Computed values

Q: What does GGA-PBEsol give for BaZnGa (P63/mmc)?
A: The single-crystal elastic constant C33 is 56.40 GPa, the single-crystal elastic constant C44 is 13.69 GPa, the Poisson's ratio (Hill) is 0.332, the polycrystalline P-wave velocity is 3.233 km/s, the speed of sound (shear waves, polycrystal) is 1.623 km/s and the Θ_D (elastic) is 179.5 K.

Task: estimate the rVV10 result for HgInCl (I4/mmm).
Answer: single-crystal elastic constant C33 31.16 GPa, single-crystal elastic constant C44 5.32 GPa and Poisson's ratio (Hill) 0.369

Task: estimate the GGA-PBEsol result for BaIrRhB2 (I-4m2).
Answer: single-crystal elastic constant C33 129.8 GPa, single-crystal elastic constant C44 30.67 GPa, Poisson's ratio (Hill) 0.254, polycrystalline P-wave velocity 4.580 km/s, speed of sound (shear waves, polycrystal) 2.631 km/s and Θ_D (elastic) 337.6 K

Q: What does r²SCAN give for Y3PtAl3Si2 (P-62m)?
A: The single-crystal elastic constant C33 is 209.8 GPa, the single-crystal elastic constant C44 is 100.1 GPa, the Poisson's ratio (Hill) is 0.233, the polycrystalline P-wave velocity is 5.867 km/s, the speed of sound (shear waves, polycrystal) is 3.461 km/s and the Θ_D (elastic) is 425.5 K.

Q: What does GGA-PBEsol give for TaMo2 (P4/mmm)?
A: The single-crystal elastic constant C33 is 445.9 GPa, the single-crystal elastic constant C44 is 90.56 GPa, the Poisson's ratio (Hill) is 0.317, the polycrystalline P-wave velocity is 5.583 km/s, the speed of sound (shear waves, polycrystal) is 2.891 km/s and the Θ_D (elastic) is 382.5 K.

Task: estimate the GGA-PBEsol result for Pt8Sb (I4/mmm).
Answer: single-crystal elastic constant C33 305.4 GPa, single-crystal elastic constant C44 72.31 GPa, Poisson's ratio (Hill) 0.400, polycrystalline P-wave velocity 4.058 km/s, speed of sound (shear waves, polycrystal) 1.658 km/s and Θ_D (elastic) 223.9 K

Task: estimate the GGA-PBEsol result for TaMo2N3 (P-31m).
Answer: single-crystal elastic constant C33 827.5 GPa, single-crystal elastic constant C44 276.5 GPa, Poisson's ratio (Hill) 0.252, polycrystalline P-wave velocity 7.617 km/s, speed of sound (shear waves, polycrystal) 4.387 km/s and Θ_D (elastic) 671.8 K

Task: estimate the r²SCAN result for Sc4AsTe4 (I4/m).
Answer: single-crystal elastic constant C33 130.3 GPa, single-crystal elastic constant C44 26.22 GPa, Poisson's ratio (Hill) 0.224, polycrystalline P-wave velocity 4.353 km/s, speed of sound (shear waves, polycrystal) 2.596 km/s and Θ_D (elastic) 285.4 K

Task: estimate the GGA-PBEsol result for CaBi2F8 (I4/mmm).
Answer: single-crystal elastic constant C33 101.2 GPa, single-crystal elastic constant C44 18.92 GPa, Poisson's ratio (Hill) 0.328, polycrystalline P-wave velocity 4.090 km/s, speed of sound (shear waves, polycrystal) 2.071 km/s and Θ_D (elastic) 276.4 K

Q: What does GGA-PBEsol give for NbGa (I41/amd)?
A: The single-crystal elastic constant C33 is 310.7 GPa, the single-crystal elastic constant C44 is 58.63 GPa, the Poisson's ratio (Hill) is 0.293, the polycrystalline P-wave velocity is 5.799 km/s, the speed of sound (shear waves, polycrystal) is 3.137 km/s and the Θ_D (elastic) is 411.8 K.

Task: estimate the GGA-PBEsol result for TiMoSn (I4/mmm).
Answer: single-crystal elastic constant C33 185.2 GPa, single-crystal elastic constant C44 52.99 GPa, Poisson's ratio (Hill) 0.317, polycrystalline P-wave velocity 5.090 km/s, speed of sound (shear waves, polycrystal) 2.636 km/s and Θ_D (elastic) 331.6 K

Task: estimate the GGA-PBEsol result for Ta2Mo3 (R-3m).
Answer: single-crystal elastic constant C33 346.5 GPa, single-crystal elastic constant C44 120.9 GPa, Poisson's ratio (Hill) 0.319, polycrystalline P-wave velocity 5.418 km/s, speed of sound (shear waves, polycrystal) 2.794 km/s and Θ_D (elastic) 368.4 K

Q: What does r²SCAN give for SrMgO2 (P3121)?
A: The single-crystal elastic constant C33 is 147.7 GPa, the single-crystal elastic constant C44 is 40.46 GPa, the Poisson's ratio (Hill) is 0.306, the polycrystalline P-wave velocity is 6.223 km/s, the speed of sound (shear waves, polycrystal) is 3.289 km/s and the Θ_D (elastic) is 440.9 K.

As measured, CuInSe2 (I-42d) has a Poisson's ratio of 0.35 (polycrystal, 295 K, from pulse-echo speeds of sound).
Task: estimate the GGA-PBEsol result for CuInSe2 (I-42m).
Answer: single-crystal elastic constant C33 31.01 GPa, single-crystal elastic constant C44 4.48 GPa and Poisson's ratio (Hill) 0.324

Q: What does HSE give for Zr4GaSi (I422)?
A: The single-crystal elastic constant C33 is 240.9 GPa, the single-crystal elastic constant C44 is 99.88 GPa, the Poisson's ratio (Hill) is 0.223, the polycrystalline P-wave velocity is 5.995 km/s, the speed of sound (shear waves, polycrystal) is 3.582 km/s and the Θ_D (elastic) is 436.0 K.

Q: What does GGA-PBEsol give for HfPd5Cu2 (I4/mmm)?
A: The single-crystal elastic constant C33 is 229.3 GPa, the single-crystal elastic constant C44 is 115.4 GPa, the Poisson's ratio (Hill) is 0.328, the polycrystalline P-wave velocity is 4.909 km/s, the speed of sound (shear waves, polycrystal) is 2.485 km/s and the Θ_D (elastic) is 342.0 K.